DFT results

- Pb3SnSe2Te2 (P4mm, no. 99), Sb_Sn, 1 in 4: HSE06 (remark: doubtful: it includes the strain energy of another functional's geometry) substitution energy 1.0 eV
- strontium nickel copper silicide (SrNiCuSi) (P-6m2, no. 187), (11-20)-oriented surface, 4.0 Å film: HISS (remark: doubtful: it includes the strain energy of another functional's geometry) γ_surf 1.1 J/m²
- ordered Hg0.4Zn0.6Te (R3m, no. 160): PET-OMAD-S (machine-learned potential) (remark: without LO-TO splitting) highest Γ-point phonon frequency 191 cm-1
- ZrTiIr2Co2Zn2 (P-4m2), Ta substituting for Zr, 1 in 4: r²SCAN substitution energy 0.3 eV
- PbSnSSe (R3m, no. 160): r2SCAN+rVV10 formation enthalpy -0.6 eV atom⁻¹
- intermetallic Ti8FeCo3In4 (P1, no. 1): HSE03 electronic DOS in a window of about ±0.4 eV centered on the Fermi energy 0.635 states/eV per atom
- intermetallic Ca8Mg2Rh (C2/m, no. 12), (001)-oriented surface, 20.1 Å film: PBEsol computed band gap 0.0 eV
- ordered GaTe0.5Se0.5 (P6_3mc, no. 186), two-dimensional crystal, 2 layers: evGW0@r2SCAN computed direct band gap 2.308 eV [measured: GaTe0.5Se0.5 (alloy, monoclinic, C2/m): band gap = 1.8 eV (nanostructure, photoluminescence)]